Computed values

At the PBE+D2 level, KNbO3 in Amm2 (+4.5% shear strain between [001] and [010]) shows a mean electronic relative permittivity of 5.185. Measurements on unstrained KNbO3 (Amm2) find an electronic permittivity of 4.69.

At the PBE level, ordered Cd0.5Zn0.5Se0.5S0.5 in Pmm2, no. 25 (-2% (001) biaxial strain) (remark: doubtful) shows a mean electronic relative permittivity of 6.979.

At the PBE level, wurtzite GaN in P63mc (+2.4% biaxial strain in the (11-20) plane, other dimensions held) (remark: doubtful) shows a mean electronic relative permittivity of 6.437 and a long-wavelength refractive index (mean over directions) of 2.537. When unstrained GaN (P63mc) is measured, the refractive index is 2.32 (at 1550 nm). When unstrained GaN (wurtzite, P63mc) is measured, the electronic permittivity is 5.35 (high-frequency).

At the PBEsol level, rock-salt AgCl shows a mean electronic relative permittivity of 5.517, a long-wavelength refractive index (mean over directions) of 2.349 and a birefringence (extraordinary less ordinary index) of 0.000. When it is measured, the electronic permittivity is 3.97 and the refractive index is 2.07 (printed as n_e).

According to PBE, wurtzite CdS in P63mc, no. 186 (+1.5% (0001) biaxial strain) (remark: doubtful) has a mean electronic relative permittivity of 6.234 and a long-wavelength refractive index (mean over directions) of 2.497. Measurements on unstrained CdS (P63mc) find a refractive index of 2.5 (average index). Measurements on unstrained CdS (wurtzite, P63mc) find an electronic permittivity of 5.4.

According to r2SCAN+D3(BJ)-ATM, rock-salt KF has a mean electronic relative permittivity of 1.944, a long-wavelength refractive index (mean over directions) of 1.395 and a birefringence (extraordinary less ordinary index) of 0.000. In experiments on KF (Fm-3m), the electronic permittivity is 1.85 and the refractive index is 1.362 (rock-salt, at 589 nm, natural crystals).

According to PBE+D3(BJ), ordered AlTe0.5Se0.25S0.25 in P3m1, no. 156 (remark: doubtful) has a mean electronic relative permittivity of 7.678.

At the PBEsol level, ZrS2 in P42/nmc, no. 137 (remark: doubtful) shows a mean electronic relative permittivity of 15.35 and a long-wavelength refractive index (mean over directions) of 3.918. In the lab, ZrS2 (CdI2 type, P-3m1) shows an electronic permittivity of 9.23 (in the basal plane, 298 K, infrared reflectance). In the lab, ZrS2 (P-3m1) shows a refractive index of 1.74 (along c).